Calculated properties

vdW-DF3-opt2 predicts that BaRbCO3F (P-6m2, #187) has an atomic volume of 19 A^3/atom.
EAM (force field) predicts that Cu3Fe2 (I4/mmm, #139) has a K0 of 129 GPa.
GGA-PBEsol predicts that CdZnPb2As4 (I-4) has a lowest ω_opt(Γ) (< 0 if imaginary) of 39.94 cm-1.
DSH gives Ba3B2Hf3O12 (P-62m) a calculated lowest direct band-gap energy E_dir of 6.965 eV.
r²SCAN+D3(BJ) predicts that W2NbS4Te2 (Cm, #8) (at 3 GPa) has a lowest ω_opt(Γ) (< 0 if imaginary) of 83.19 cm-1.
In the lab, Cu2ZnSiS4 (orthorhombic, wurtzite-derived, Pmn21) at ambient pressure shows a band gap of 3.04 eV. HSE06 hybrid DFT gives wurtz-stannite CZSiS (at 10 GPa) a calculated band gap Eg of 3.1 eV.
MS-B86bl gives TlPd7 (I4/mmm, #139) a DOS near EF (about ±0.2 eV) of 1.334 states/eV per atom.
As measured, BCl (P42/nmc) has a volume of 22.29 Å³/atom (diffraction). r²SCAN+D3(BJ) predicts that BCl (P42/nmc) has an atomic volume of 22 A^3/atom.
PET-MAD-S 1.6 (machine-learned potential) predicts that AgSn2 (I4/mcm) has an atomic volume of 23 A^3/atom.
DD-RSH-CAM gives GaPt2Ti2Sb (I-42d, #122) a calculated lowest direct band-gap energy E_dir of 1.157 eV.
GGA-PBEsol gives Ti3WN4 (P3m1, #156) a stiffness matrix element C33 of 365.9 GPa, a stiffness matrix element C44 of 16.07 GPa, a VRH Poisson's ratio of 0.431, a longitudinal sound speed in the polycrystalline material of 6.367 km/s, a speed of sound (shear waves, polycrystal) of 2.219 km/s and a Debye temperature (elastic) of 330.0 K.
HSE06 hybrid DFT gives CdZn3Mg2S2Se4 (P1, #1) (-3% equibiaxial strain in (100)) a calculated lowest direct band-gap energy E_dir of 2.809 eV, an E_strain of 15.16 meV atom⁻¹ and a mean biaxial stress (tension positive) of -3.479 GPa.
GGA-PBEsol gives RhLa2Te (R-3m, #166) a stiffness matrix element C13 of 51.38 GPa, a stiffness matrix element C33 of 103.6 GPa, a stiffness matrix element C44 of 32.32 GPa, a VRH Poisson's ratio of 0.319, a longitudinal sound speed in the polycrystalline material of 3.753 km/s and a speed of sound (shear waves, polycrystal) of 1.934 km/s.
r2SCAN meta-GGA gives ordered Ba0.5Sr0.5CuAs (P-3m1, #164) (at the lattice parameters of BaSrPt2As2) a DOS near EF (about ±0.2 eV) of 0.163 states/eV per atom.
When SiO2 (P3221) is measured, the volume is 12.56 Å³/atom (diffraction). BKS (force field) gives pyrite-type silicon(IV) oxide an atomic volume of 7 A^3/atom.
r2SCAN meta-GGA gives NaPVO4 (I-4, #82) (remark: doubtful: the run may have ended in a false, metastable or unconverged electronic or spin state) a calculated band gap Eg of 0.0 eV.
GGA-PBEsol gives SmLiS2 (R-3m, #166) (remark: without LO-TO splitting) a highest Γ-point phonon frequency of 264 cm-1.
AM05 gives Tl2PBi (I-42d, #122) a DOS near EF (about ±0.2 eV) of 0.127 states/eV per atom.
HISS predicts that Mn2Co4Al3In3 (I4/mmm) has a net spin moment of 1.2 μ_B/atom.
GGA-PBEsol predicts that CaLa2GeO (P4/mmm) has a lowest ω_opt(Γ) (< 0 if imaginary) of 82.30 cm-1.
optB86b-vdW gives GaPtRhHf (I-4m2, #119) an atomic volume of 16 A^3/atom.
DFT-LDA predicts that Au2MgBa (R-3m, #166) has a formation enthalpy of -0.7 eV/atom.
PET-OMAD-S (machine-learned potential) predicts that PdAu3Zn4 (P4/mmm) has an atomic volume of 15 A^3/atom.
GGA-PBEsol predicts that TaGeSi (I4mm, #107) has a formation enthalpy of -0.4 eV/atom.